First-principles data

* tetragonal barium titanate (P4mm), -1.2% axial strain in the [110] direction: CHGNet 0.3.0 (machine-learned potential) volume 13.4 Å³ per atom [experimental value: unstrained BaTiO3 (P4mm): volume 12.81 Å³/atom (298 K, diffraction)]
* IrLi2AgH6 (P-3m1), under biaxial strain of +1% in the (0001) plane, other dimensions fixed: HSE06 hybrid DFT avg. NN distance r_NN 1.795 Å, shortest Li–neighbor distance in the first coordination shell 2.018 Å, longest Li bond length in the first coordination shell 2.018 Å